Calculated properties

bromellite (BeO), under biaxial strain of -1% in the (0001) plane | DFT-PBEsol | static permittivity: 6.9; vs measured: unstrained BeO (P63mc): static permittivity 6.7 (at 10 GHz)
Lu2MgS4 thiospinel, initial space group I41/amd | DFT-PBEsol | volume: 22.9 Å³/atom; vs measured: volume 23.44 Å³/atom (diffraction)
1T-TiTe2, under biaxial strain of -2.4% in the (0001) plane | DFT (LDA) | volume: 23.6 Å³/atom; vs measured: unstrained TiTe2 (P-3m1): volume 26.76 Å³/atom (diffraction)
Ba2ZrSnO6 in P4/mmm | DFT-PBEsol | theoretical smallest direct gap: 3.601 eV; vs measured: BaZr0.5Sn0.5O3 (alloy, Pm-3m): band gap 4.2 eV (UV-vis diffuse reflectance at room temperature)
In2Cd3GeO8 in Cm | DFT (LDA) | volume: 13.1 Å³/atom
FeLiC2O6 in R32, uniaxial strain ∥ [0001]: +1.5%, transverse dimensions constant | PET-OMat-S (machine-learned potential) | energy relative to the unstrained cell: 0.830 meV/atom | uniaxial stress, positive in tension: 1.697 GPa
Hg2SeTe in P-4m2 | DFT-PBE (remark: without LO-TO splitting) | top optical phonon: 137 cm-1
GeSi3O8 in Immm, uniaxial strain ∥ [010]: -4.5%, transverse dimensions constant | DFT-PBEsol (remark: doubtful) | energy relative to the unstrained cell: 34.99 meV/atom
Pb2ZrHfO6 in P4/mmm | DFT-PBE (remark: doubtful) | hole mass (harmonic mean over directions): 1.739 m_e
PtSnSe4 in P2/m | rev-vdW-DF2 | energy of formation: -0.38 eV/atom
In3PAsSb in Cm | RPBE+D3 | volume: 30.3 Å³/atom
L21 SnFeRu2 | MACE-MPA-0 (machine-learned potential) | longitudinal speed of sound in a polycrystal: 5.413 km/s | transverse speed of sound in a polycrystal: 2.786 km/s | elastic Debye temperature: 374.9 K
Cu3Mn4TmO12 in Im-3 | PBE+U | lattice constant a: 7.400 Å
NbTa2N3 in Imm2, +3.6% strain applied along the [001] axis | DFT-PBEsol | longest distance from Nb to its first shell of neighbours: 2.275 Å | mean transverse strain: -0.699 %
Li4Nb3Ti in Im-3m, under biaxial strain of -1% in the (111) plane | DFT-PBEsol | lattice constant a: 6.163 Å | density: 5.028 g/cm³ | mean distance to the nearest neighbour: 2.659 Å | shortest distance from Li to its first shell of neighbours: 2.659 Å | longest distance from Li to its first shell of neighbours: 2.699 Å | strain normal to the (111) plane: 0.699 %
Ga in Cmce, +1% uniaxial strain along [010] | DFT-PBEsol | density of states within about 0.2 eV of the Fermi level: 0.212 states/eV per atom | mean Fermi velocity: 8.051 10⁵ m/s | energy relative to the unstrained cell: 0.651 meV/atom | uniaxial stress, positive in tension: 1.127 GPa